First-principles data

According to r2SCAN+rVV10, LaCoSi<sub>3</sub> in I4mm has an elongation of the equilibrium crystal habit of 1.18, a particle flatness (Wulff model) of 1, a proportion of the equilibrium particle surface occupied by the dominant facet type of 40 %, a mean specific surface energy of the Wulff polyhedron of 1.57 J/m2, a formation energy ΔE<sub>f</sub> for a 5 nm crystallite of -0.439 eV/atom and a Wulff crystal sphericity of 0.95.
At the the study of a defect (r2SCAN, against HSE06's band edges, with one trapped carrier's self-interaction removed) level, interstitial Mg (Mg<sub>i</sub>) in GaAl<sub>3</sub>O<sub>6</sub> in R-3 shows a mid-gap defect formation energy in the most favourable chemical-potential limit of 3.50 eV and a formation energy of the interstitial with the Fermi level at midgap, referenced to the pure element of 0.47 eV.
According to r2SCAN, RbAgS<sub>3</sub> in C2/c has a modulus of elasticity in shear of 6 GPa and a Young's modulus of elasticity of 16 GPa.
At the r2SCAN level, the (01-12) face of Fe<sub>7</sub>Ni<sub>2</sub> in P-3m1 shows an E<sub>vac</sub> − E<sub>F</sub> of 4.4 eV.
At the r2SCAN+rVV10 level, diindium tritelluride (In<sub>2</sub>Te<sub>3</sub>) in P-3m1 shows a mean atomic volume of 31 A^3/atom. When In2Te3 (F-43m) is measured, the volume is 35.18 Å³/atom (diffraction).
At the r2SCAN level, La<sub>9</sub>Al<sub>3</sub>N<sub>2</sub> in P4/mmm shows a ΔH<sub>f</sub> of -0.7 eV/atom.
According to r2SCAN, Sr<sub>3</sub>InO in Pm-3m (remark: the magnetic order is undecided) has a largest local moment of 0.28 Bohr magnetons, a volume magnetization μ<sub>0M</sub> of 0.06 T, a Fermi-level spin polarization magnitude of 52 % and an energy gain of the FM state over the most stable alternative spin configuration of 0.0 meV per magnetic atom.
According to r2SCAN, ScRh<sub>3</sub>Si<sub>2</sub> in Imma has a ΔH<sub>f</sub> of -1.0 eV/atom.